Within r²SCAN, Li3Mo3O8 (R3m) is found to have a volume of 10 Å³ per atom.
SrAu2In2 (Pnma) was studied in r²SCAN, where its volume equals 25 Å³ per atom. Experimentally, it has a volume of 24.10 Å³/atom (273 K, diffraction).
NiCo3GeO8 (R3m) was studied in r2SCAN+U, where its density equals 5.66 g/cm³, its energy above competing phases equals 122 meV/atom and its states at Fermi level equals 0.15 per eV per atom.
Within GGA-PBE, CuFeF5 (C2/c) is found to have a density of 2.68 g/cm³, an energy above competing phases of 28 meV/atom and a cohesive energy of 3.91 eV/atom.
SrPb2P2 (P63/mmc) was studied in r2SCAN+rVV10, where its formation energy equals -0.6 eV per atom.
Tl4Pb3P4S15 (P1) was studied in r²SCAN, where its volume equals 27 Å³ per atom.
Within GGA-PBE, K2MgH4 (I4/mmm) is found to have a computed least direct gap of 3.88 eV.
CsCuFe2S4 (Cm) was studied in r²SCAN, where its formation energy equals -0.8 eV per atom.
CsTiO2 (I-4) was studied in r2SCAN+U, where its volume equals 19 Å³ per atom.
Within r2SCAN+U, FeV3O9 (Pnma) is found to have a density of 2.28 g/cm³ and an energy above competing phases of 50 meV/atom.
Pd3Sn7Sb2 (P-3m1) was studied in GGA-PBE, where its formation energy equals -0.3 eV per atom.
Within GGA-PBE, NbWNi2B2 (Pmc21) is found to have a density of 10.71 g/cm³, an energy above competing phases of 9 meV/atom, a cohesive energy of 6.72 eV/atom and a states at Fermi level of 0.52 per eV per atom.
CuCo2(CN)3 (Cmc21) was studied in r²SCAN (remark: the magnetic order is undecided), where its largest atomic moment equals 1.68 μB, its magnetisation equals 0.00 T, its size of the spin polarisation at Fermi level equals 0.0 % and its lead of parallel spins over the best other order equals -1 meV per magnetic atom.
Within r²SCAN, RbHg2 (I41/amd) is found to have a volume of 37 Å³ per atom.
Within r²SCAN, KRu2As2 (I4/mmm) is found to have a density of 6.02 g/cm³, a cohesive energy of 4.32 eV/atom and a states at Fermi level of 0.491 per eV per atom.
Within r2SCAN+U, NaV2F6 (P4/nbm) (remark: the magnetic order is undecided) is found to have a largest atomic moment of 1.88 μB, a magnetisation of 0.49 T, a size of the spin polarisation at Fermi level of 100 % and a lead of parallel spins over the best other order of 1 meV per magnetic atom.